Formula  Space group  Case  Method  Remark  ΔHf [eV atom⁻¹]  experiment
In2Ga4Te5Se  Cm, monoclinic  -  r2SCAN+D3(BJ)+SOC  doubtful: it includes the strain energy of another functional's geometry  -0.45  -
MgCd3HgTe5  Cm, monoclinic  -  r2SCAN  -  -0.58  -
Zr10Ga6N  P-31m, trigonal  -  MACE-MPA-0 (machine-learned potential)  -  -0.73  -
hexagonal Gd2O2S  P-3m1  -  PBEsol  -  -3.23  formation enthalpy -1744 kJ/mol (powder, average of compiled experimental values)
ordered IrIn0.2Al0.8  P4/mmm, tetragonal  -  HSE06  doubtful: it includes the strain energy of another functional's geometry  -0.98  -
TiTe5  Cmcm  sheet, 1 layer  r2SCAN+D3(BJ)  -  -0.32  -
KAgHfS3  Cmcm, orthorhombic  -  HSE06  -  -1.26  -
ordered Hf2Sn0.5Ge0.5  P4/mcc, tetragonal  -  LDA  doubtful: it includes the strain energy of another functional's geometry  -0.48  -
ordered AlP0.5Sb0.5  Pmn21, orthorhombic  -  PBEsol+D3(BJ)  -  -0.22  -
ScNi2Zn  P4/mmm, tetragonal  -  r2SCAN  -  -0.37  -
KGaH2  Cmcm, orthorhombic  -  r2SCAN+D3(BJ)-ATM+SOC  doubtful: it includes the strain energy of another functional's geometry  -0.32  -
Hf7ZrFe2Ni2As4  Cm, monoclinic  -  PET-OMat-S (machine-learned potential)  -  -0.73  -
GaAlBAs3  Imm2  -  LDA  doubtful: it includes the strain energy of another functional's geometry  -0.09  -
Hf5Bi4  I4/m, tetragonal  -  r2SCAN  -  -0.21  -
TlI-type thallium monobromide  -  ultrathin sheet, 1 layer  TM  doubtful: it includes the strain energy of another functional's geometry  -0.85  -
CaNi2Cu4  I4/mmm, tetragonal  -  MACE-MPA-0 (machine-learned potential)  -  -0.06  -
Cd4HgSeTe4  Imm2, orthorhombic  -  HSE06  -  -0.55  -
Na2PtSe2  Cmc21, orthorhombic  -  LDA  -  -0.80  -
Y3AgPd8Bi4  I4/mmm, tetragonal  -  r2SCAN  -  -0.52  -
Hf2Pt2S3Se5  Cm, monoclinic  ultrathin sheet, 1 layer  LDA  doubtful: it includes the strain energy of another functional's geometry  -0.81  -
Rb4RhO4  C2/m, monoclinic  -  r2SCAN  -  -1.32  -
Nb2Ta2VAl  C2/m, monoclinic  -  SCAN  doubtful: it includes the strain energy of another functional's geometry  -0.07  -
TiVC  I41md, tetragonal  -  PET-OMat-S (machine-learned potential)  -  -0.55  -
Ag2HgSiS4  Pmn21, orthorhombic  -  PET-OMat-S (machine-learned potential)  -  -0.34  -
Sr4AsP3F4  Cm, monoclinic  -  r2SCAN+D3(BJ)  -  -2.60  -
CaCdPH  P63mc, hexagonal  -  r2SCAN  -  -0.70  -
VPdAu  I4mm, tetragonal  -  LDA  doubtful: it includes the strain energy of another functional's geometry  -0.16  -
NiCuTe  P4/nmm  -  HSE06  doubtful: it includes the strain energy of another functional's geometry  -0.18  -
La6Pt4CuAuIn6  P-62m, hexagonal  -  r2SCAN  -  -0.97  -
Sr2Ca2SnPb3Te8  C2/m  -  PBEsol  -  -0.98  -
MgNi6AsP3  Amm2, orthorhombic  -  r2SCAN  -  -0.50  -
La2RhSe  R-3m  -  PET-OMat-S (machine-learned potential)  -  -1.30  -